r2SCAN meta-GGA gives cubic MnOs (Pm-3m) a largest atomic moment of 3.26 μB, a magnetisation of 1.31 T, a size of the spin polarisation at Fermi level of 81 % and a lead of parallel spins over the best other order of 72 meV per magnetic atom.
r2SCAN meta-GGA predicts that tetragonal Mn5ZnGa4 (P4/mmm) (remark: the magnetic order is undecided) has a largest atomic moment of 3.50 μB, a magnetisation of 0.28 T, a size of the spin polarisation at Fermi level of 16 % and a lead of parallel spins over the best other order of -53 meV per magnetic atom.
r2SCAN meta-GGA gives rhombohedral Fe5Ge2 (R-3m) a largest atomic moment of 2.83 μB, a magnetisation of 1.66 T, a size of the spin polarisation at Fermi level of 13 % and a lead of parallel spins over the best other order of 94 meV per magnetic atom.
r2SCAN+U+rVV10 predicts that monoclinic MnVOF5·4H2O (P21) (remark: the magnetic order is undecided) has a largest atomic moment of 4.09 μB, a magnetisation of 0.00 T and a lead of parallel spins over the best other order of -1 meV per magnetic atom.
r2SCAN meta-GGA predicts that YMnO3 (P63cm) (remark: the magnetic order is undecided) has a largest atomic moment of 3.17 μB, a magnetisation of 0.25 T and a lead of parallel spins over the best other order of -39 meV per magnetic atom. Experiment gives YMnO3 (P63cm) an ordered moment of 3.3 μB (hexagonal, for Mn, 10 K, neutron powder diffraction). Experiment gives YMnO3 (hexagonal, P63cm) a saturation moment per atom of 0.04 μB (in a saturating field, average per Mn over oxygen-deficient strained film on Al2O3 with coexisting ferromagnetic and antiferromagnetic regions, SQUID magnetometry).
r2SCAN meta-GGA predicts that orthorhombic MgNiSnO4 (Imma) has a largest atomic moment of 1.65 μB, a magnetisation of 0.00 T and a lead of parallel spins over the best other order of -7 meV per magnetic atom.
r2SCAN meta-GGA gives monoclinic MnIr5 (C2/m) a largest atomic moment of 3.47 μB, a magnetisation of 0.00 T, a size of the spin polarisation at Fermi level of 0.00 % and a lead of parallel spins over the best other order of -79 meV per magnetic atom.
r2SCAN meta-GGA predicts that Heusler Ni2MnSb has a largest atomic moment of 3.86 μB, a magnetisation of 0.92 T, a size of the spin polarisation at Fermi level of 19.8 % and a lead of parallel spins over the best other order of 8 meV per magnetic atom. In the lab, Ni2MnSb (Fm-3m) shows a saturation moment per atom of 0.8175 μB (low-temperature magnetization).
r2SCAN meta-GGA predicts that rhombohedral Sr4NiRe2O12 (R-3m) (remark: the magnetic order is undecided) has a largest atomic moment of 1.67 μB, a magnetisation of 0.00 T and a lead of parallel spins over the best other order of 0.0 meV per magnetic atom.
r2SCAN meta-GGA gives hexagonal La3BeCrS7 (P63) a largest atomic moment of 2.66 μB, a magnetisation of 0.00 T and a lead of parallel spins over the best other order of -60 meV per magnetic atom.
r2SCAN+U gives Ag3CoF6 (P21/c) a largest atomic moment of 3.08 μB, a magnetisation of 0.00 T and a lead of parallel spins over the best other order of -4 meV per magnetic atom.
r2SCAN meta-GGA predicts that hexagonal Tc3Co (P63/mmc) (remark: the magnetic order is undecided) has a largest atomic moment of 0.93 μB, a magnetisation of 0.13 T, a size of the spin polarisation at Fermi level of 44 % and a lead of parallel spins over the best other order of 1 meV per magnetic atom.
r2SCAN+U predicts that Cu3SiO4 (P4/n) has a largest atomic moment of 0.69 μB, a magnetisation of 0.00 T and a lead of parallel spins over the best other order of -3 meV per magnetic atom.
HSE06 hybrid DFT gives BaV3O8 (P21/m) a largest atomic moment of 0.68 μB, a magnetisation of 0.00 T and a lead of parallel spins over the best other order of -1 meV per magnetic atom.
r2SCAN meta-GGA predicts that tetragonal Ti4MnSb2 (I4/mcm) has a largest atomic moment of 2.36 μB, a magnetisation of 0.08 T, a size of the spin polarisation at Fermi level of 52 % and a lead of parallel spins over the best other order of 31 meV per magnetic atom.
HSE06 hybrid DFT gives Zn3Cr3O8 (R-3m) a largest atomic moment of 2.44 μB, a magnetisation of 0.64 T and a lead of parallel spins over the best other order of 1 meV per magnetic atom.
r2SCAN+U predicts that TiV3O9 (P21) (remark: the magnetic order is undecided) has a largest atomic moment of 0.71 μB, a magnetisation of 0.074 T and a lead of parallel spins over the best other order of 0.0 meV per magnetic atom.
r2SCAN+U predicts that orthorhombic KFeF4 (Cmcm) has a largest atomic moment of 4.03 μB, a magnetisation of 0.00 T and a lead of parallel spins over the best other order of -96 meV per magnetic atom.
r2SCAN meta-GGA predicts that TiTa8 (I4/mmm) (remark: the magnetic order is undecided) has a largest atomic moment of 0.55 μB, a magnetisation of 0.00 T, a size of the spin polarisation at Fermi level of 0.00 % and a lead of parallel spins over the best other order of -7 meV per magnetic atom.
r2SCAN meta-GGA gives tetragonal Pr2Co3OsGe4 (P-4m2) (remark: 4f moments left out) a largest atomic moment of 1.14 μB, a magnetisation of 0.00 T and a size of the spin polarisation at Fermi level of 0.00 %.
r2SCAN meta-GGA predicts that V6W3Mo (P21/m) has a largest atomic moment of 0.93 μB, a magnetisation of 0.11 T, a size of the spin polarisation at Fermi level of 24 % and a lead of parallel spins over the best other order of 15 meV per magnetic atom.
r2SCAN+U predicts that monoclinic ZnCrF5 (C2/c) has a largest atomic moment of 2.38 μB, a magnetisation of 0.00 T and a lead of parallel spins over the best other order of -5 meV per magnetic atom.
r2SCAN meta-GGA gives monoclinic Ba8Mn8O21 (Pm) a largest atomic moment of 3.02 μB, a magnetisation of 0.00 T and a lead of parallel spins over the best other order of -120 meV per magnetic atom.
r2SCAN+U gives rhombohedral K3Mn2O8 (R-3m) (remark: the magnetic order is undecided) a largest atomic moment of 0.49 μB, a magnetisation of 0.06 T, a size of the spin polarisation at Fermi level of 100 % and a lead of parallel spins over the best other order of 1 meV per magnetic atom.